Calculated properties

CuPt-ordered In2PAs in R3m, -1.5% biaxial strain in the (10-10) plane by PET-OMAD-S (machine-learned potential) -> ΔE vs. the undeformed cell 4.204 meV atom⁻¹, avg. in-plane stress (+ = tension) -1.665 GPa
HfS2 in P6_3mc by PBE+D3(BJ) -> calculated bandgap 0.96 eV; vs measured: HfS2 (P-3m1): band gap 1.96 eV (n-type)
Sn2GeSi in R3m, uniaxial strain ∥ [0001]: -2% by GGA-PBEsol -> calculated bandgap 0.00 eV
TaNbW2Se8 in Pmm2 by r2SCAN+D3(BJ) -> cell length a 3.372 Å, cell length b 12.95 Å, unit-cell edge length c 5.858 Å, density ρ 8.267 g/cm³, ⟨dNN⟩ 2.556 Å, d_min(Ta–first shell) 2.553 Å
ScTaO4 in P-4m2 by GGA-PBE (remark: doubtful) -> effective mass of electrons 0.68 m_e
CuGaSiO4 in I212121, at 3 GPa by GLLB-SC -> calculated bandgap 2.29 eV
Sc2InAlO6 in R3, (0001)-plane biaxial strain: +2%, cell clamped out of plane by LDA (remark: doubtful) -> harmonic mean of the directional hole effective masses 1.706 m_e
ferroelectric orthorhombic HfO2 by GGA-PBEsol -> relative energy (fluorite-type polymorph taken as zero) -48.01 meV atom⁻¹
Au4BN2Cl in P4/mmm by GGA-PBEsol -> calculated bandgap 0.00 eV
Cd2SeTe in P-4m2 by SCAN (remark: doubtful: it includes the strain energy of another functional's geometry) -> relative total energy (P3m1 phase taken as zero) -4.60 meV atom⁻¹
cubic perovskite CsPbBr3, uniaxial strain ∥ [110]: +2.4% by GGA-PBE -> harmonic mean of the directional hole effective masses 0.185 m_e, ΔE vs. the undeformed cell 1.120 meV atom⁻¹, uniaxial stress (+ tensile, − compressive) 0.350 GPa; vs measured: unstrained CsPbBr3 (Pnma): hole mass 0.26 m_e (angle-resolved photoelectron spectroscopy)
InAgTe2 in P-42_1m by r²SCAN -> cell volume per atom 29.1 A^3/atom; vs measured: InAgTe2 (I-42d): volume 33.02 Å³/atom (diffraction)